We ran PBE+U on TiO2(B) [C2/m] and found that its volume is 12.6 A^3/atom. Experimentally, TiO2 (P42/mnm) has a volume of 10.39 Å³/atom (300 K, diffraction).
We ran DFT-r2SCAN on ZnO [F-43m] and found that its volume is 11.9 A^3/atom. Experiment gives ZnO (P63mc) a volume of 11.90 Å³/atom (293 K, diffraction).
When Ga2AsN [Cm] is calculated with MACE-MPA-0+D3(BJ) (machine-learned potential), the volume is 16.3 A^3/atom.
When Al₂Bi₂Cl₈Cu₂S₃ [P6₃/m] is calculated with PBE+D3(BJ), the volume is 25.0 A^3/atom.
When LaNdO3 [P3m1] is calculated with MACE-MPA-0 (machine-learned potential), the volume is 16.1 A^3/atom.
We ran DFT-r2SCAN on ordered In₀.₇₅Ga₀.₂₅N [Cm] and found that its volume is 14.5 A^3/atom.
When PtSeTe [P3m1] is calculated with PET-OMAD-S (machine-learned potential), the volume is 22.0 A^3/atom.
We ran DFT-r2SCAN on ordered In₀.₂Ga₀.₆Al₀.₂P [R3m] and found that its volume is 21.3 A^3/atom.
We ran PET-OMAD-S (machine-learned potential) on WGeSi [I4mm] and found that its volume is 14.1 A^3/atom.
When CoNi₅Pd₂Si₈ [Pm] is calculated with DFT-PBEsol, the volume is 12.5 A^3/atom.
We ran MACE-MPA-0+D3(BJ) (machine-learned potential) on CLiNaO₃ [C2/m] and found that its volume is 10.8 A^3/atom. In experiments on CLiNaO3 (P1), the volume is 10.78 Å³/atom (295 K, diffraction).
When TiAl2 [Cmmm] is calculated with EAM (force field), the volume is 16.6 A^3/atom. When TiAl2 (Cmmm) is measured, the volume is 16.09 Å³/atom (diffraction).